crystal  space group  method  volume [Å³/atom]  observed
orthorhombic ZrTa3Ga2  No. 42  DFT (PBEsol)  17  -
tetragonal strontium molybdate(VI)  No. 141  DFT (PBEsol)  16  SrMoO4 (I41/a): volume = 14.64 Å³/atom (298 K, diffraction)
monoclinic Hf2Zr2SeS3Te4  No. 8  r2SCAN+D3(BJ)  27  -
TaMo5Ir6  Pmm2  DFT (PBEsol)  15  -
Al3GaPAs3  Cm  DFT (r2SCAN)  22  -
hexagonal CaMg3Cu3  No. 176  SevenNet-0 (machine-learned potential)  19  -
orthorhombic Fe2Pd6Cu  No. 69  PET-OMat-S (machine-learned potential)  14  -
tetragonal KCeSe4  No. 125  DFT (PBEsol)  27  -